DFT results

According to HISS+SOC, monoclinic CuWS$_4$ (P2/c) (at a pressure of 4 GPa) has a theoretical energy gap of 0.00 eV.

According to r2SCAN, orthorhombic ScGe$_2$ (Cmcm) (under +2.25% shear between [100] and [001]) has a DOS near E$_F$ (about ±0.2 eV) of 0.379 states/eV per atom, an E$_{strained}$ − E$_{unstrained}$ of 2.507 meV atom⁻¹ and a τ of 1.940 GPa.

According to r2SCAN+rVV10, trigonal AuIn$_2$SnBi (P3m1) has an atomic volume of 27.0 Å³ per atom.

According to LDA, Bi (Pnma) (at 6 GPa) has a theoretical energy gap of 0.00 eV. As measured, Bi (phase not stated) has a band gap of 0.8 eV (monolayer, planar honeycomb bonded to SiC(0001), topologically nontrivial gap).

According to r2SCAN, Sc4AsS4 (C2/m) has a mass per unit volume of 3.460 g/cm³, an average nearest-neighbor distance ⟨d$_{NN}$⟩ of 2.577 angstrom, an a-axis length of 12.44 angstrom, a lattice constant b of 3.727 angstrom, a c lattice constant of 9.176 angstrom and a β (conventional cell) of 120.2 deg.

According to PBEsol, KSbSe2 (P4/mbm) has an atomic volume of 27.7 Å³ per atom. When KSbSe2 (P-1) is measured, the volume is 30.48 Å³/atom (diffraction).

At the Stillinger-Weber (force field) level, tetragonal HgZn$_4$SSe$_4$ (I$\bar{4}$m2) shows an atomic volume of 23.2 Å³ per atom.

According to SCAN+rVV10, Mo4GaC2P (P-6m2) has a DOS near E$_F$ (about ±0.2 eV) of 0.547 states/eV per atom.

At the PET-OMat-S (machine-learned potential) level, monoclinic Ga$_6$AlN$_2$Sb$_5$ (Cm) shows an E$_f$ of 0.02 eV/atom.

At the MACE-MPA-0+D3(BJ) (machine-learned potential) level, hexagonal Ga$_2$TeSe (P$\bar{6}$m2) shows a lowest q = 0 optical phonon frequency ν$_{opt}$ (minus sign if imaginary) of 23.58 1/cm.

According to LDA+U, monoclinic Fe$_2$Se$_3$O$_{12}$ (P2$_1$/c) (remark: not the ground state) has a maximum site-projected spin moment of 4.161 μB.

At the HSEsol level, orthorhombic HfNb$_2$P (Cmcm) (at a pressure of 20 GPa) shows a DOS near E$_F$ (about ±0.2 eV) of 0.314 states/eV per atom.